Crystal  Space group  Case  Theory  Remark  Result  experiment
W6Ag  Fmmm  -  GGA-PBE  -  theoretical bandgap energy 0.0 eV  -
Zn2SSe  P3m1  +2.25% biaxial strain in the (0001) plane  r²SCAN  -  electron band mass 0.17 m_e  -
ZrPI  P3m1  -  PBE+D3(BJ)  -  electron band mass 0.67 m_e  -
Si5GeN8  Pm  (001) plane strained biaxially by +2%  GFN1-xTB (tight binding)  -  m_h* (harmonic average over directions) 1.834 m_e; elastic strain energy 8.977 meV atom⁻¹; half-trace of the in-plane stress tensor (compression negative) 6.151 GPa  -
KSc3VP4  P-43m  (001) plane strained biaxially by +1.2%  r²SCAN  -  electronic DOS in a window of about ±0.2 eV centered on the Fermi energy 0.840 states/eV per atom  -
SnBiSbSe4  R3m  -  WC  doubtful: it includes the strain energy of another functional's geometry  formation enthalpy -0.2 eV atom⁻¹  -
vanadium  Im-3m  (110) plane strained biaxially by +0.5%  PET-MAD-S 1.6 (machine-learned potential)  -  V/N 14 Å³/atom  unstrained V (Im-3m): volume = 13.94 Å³/atom (diffraction)
AuAg9InGe  Pm  -  MACE-MPA-0 (machine-learned potential)  without LO-TO splitting  highest phonon wavenumber at q = 0 (without LO–TO splitting) 138 cm⁻¹  -
pyrochlore lanthanum dititanate  Fd-3m  (001) plane strained biaxially by -1%  r²SCAN  -  lowest Γ-point phonon frequency excluding acoustic modes (imaginary reported as negative) -83.36 cm⁻¹  -
Zr3CN2  C2/m  ordered C2/m structure with 44% unlike-atom pairs  GGA-PBEsol  -  V/N 12 Å³/atom  -
Sn2S3Se  P3m1  -  B3LYP  -  theoretical bandgap energy 1.7 eV  -
MnC2O6  P21/c  FM state  revTPSS  doubtful: it includes the strain energy of another functional's geometry  formation enthalpy -1.3 eV atom⁻¹  -
MgSiPAs  R3m  -3% biaxial strain in the (0001) plane  LAK  -  electronic DOS in a window of about ±0.2 eV centered on the Fermi energy 0.225 states/eV per atom; Fermi velocity averaged over the Fermi surface 2.939 10⁵ m/s; elastic strain energy 17.06 meV atom⁻¹; half-trace of the in-plane stress tensor (compression negative) -4.035 GPa  -
Cr6PSb5  R32  -  SevenNet-l3i5 (machine-learned potential)  without LO-TO splitting  highest phonon wavenumber at q = 0 (without LO–TO splitting) 283 cm⁻¹  -
VNbCP  R3m  -  GGA-PBE  without LO-TO splitting  highest phonon wavenumber at q = 0 (without LO–TO splitting) 618 cm⁻¹  -
Al3SbAs2  P3m1  -  MACE-MPA-0 (machine-learned potential)  -  V/N 25 Å³/atom  -
rocksalt yttrium nitride  -  (001) plane strained biaxially by +0.8%  PBE0  -  theoretical direct band gap 2.312 eV  unstrained YN (Fm-3m): smallest direct gap = 1.45 eV (powder, optical absorption edge)
Sn3Si5  P-43m  -  GGA-PBE  -  m_h* (harmonic average over directions) 0.153 m_e  -
CoPt2NiSi4  Pm  (001) plane strained biaxially by +0.5%  GGA-PBE  -  electronic DOS in a window of about ±0.2 eV centered on the Fermi energy 0.268 states/eV per atom; elastic strain energy 0.622 meV atom⁻¹; half-trace of the in-plane stress tensor (compression negative) 1.502 GPa  -
WTi3Se5TeS2  P3m1  -  rVV10  -  theoretical bandgap energy 0.0 eV  -
MgZn7O8  Pm  [010] axis strained uniaxially by -1.6%  LDA  -  m_h* (harmonic average over directions) 0.555 m_e  -
In3Ga2As2Sb3  Cm  +1.5% uniaxial strain along [100]  SevenNet-l3i5 (machine-learned potential)  -  V/N 31 Å³/atom  -
SnBi4Te7  P-3m1  biaxially strained by +3.6% in the (0001) plane, cell otherwise fixed  HSE06@PBE  doubtful: the step to a band edge, which was taken from another method's bands, may not hold here  theoretical bandgap energy 0.5 eV  -
BeZnSe2  P3m1  -  GGA-PBEsol  -  V/N 20 Å³/atom  -
Pb11Bi  Pmm2  -  LDA  doubtful  electronic DOS in a window of about ±0.4 eV centered on the Fermi energy 0.467 states/eV per atom  -
Mo2SSe3  -  isolated sheet, biaxially strained in plane by -0.75%  PBE0@PBE  -  theoretical direct band gap 2.764 eV  -
α-sodium disulfide  P-62m  at 0.5 GPa  PBE+D3  -  V/N 22 Å³/atom  NaS (R-3m) at ambient pressure: volume = 26.23 Å³/atom (diffraction)
In2GeSiO7  Cm  +4.5% shear deformation between [100] and [010]  HSE06@PBE  -  theoretical bandgap energy 4.2 eV  -
Bi2FeAlO6  Pmm2  -  r2SCAN+rVV10  not the ground state  magnetic moment per atom 0.5 Bohr magnetons per atom  -
Mn3Co3Sn2  Amm2  (001) plane strained biaxially by -3%  GGA-PBE  -  V/N 13 Å³/atom  -
ZnO  P42/mnm  +1% biaxial strain in the (001) plane  r²SCAN  -  theoretical bandgap energy 1.2 eV  unstrained ZnO (wurtzite, P63mc): band gap = 3.2 eV
InGa2AlSb4  Pmm2  -  GGA-PBEsol  -  V/N 30 Å³/atom  -